Computed values

With GGA-PBEsol, we obtain for gallium vanadium oxide (Ga₃VO₇) in R3m, rhombohedral (+2% biaxial strain in the (11-20) plane) an energy relative to the unstrained cell of 6.450 meV/atom and a mean in-plane stress, positive in tension of 4.356 GPa.

With SCAN, we obtain for iron aluminum gallium germanide (Fe₄AlGa₃Ge₄) in I4mm, tetragonal (remark: doubtful: it includes the strain energy of another functional's geometry) an energy of mixing from FeAlGe and FeGaGe in the P4/nmm structure of -0.296 meV/atom.

With r²SCAN, we obtain for BaZn intermetallic in P4/mmm, tetragonal a phonon-limited resistivity at 300 K of 27.1 μΩ cm.

With LDA, we obtain for ScTe in P-6m2 a volume of 23.7 Å³/atom. In experiments on ScTe (P63/mmc), the volume is 24.71 Å³/atom (293 K, diffraction).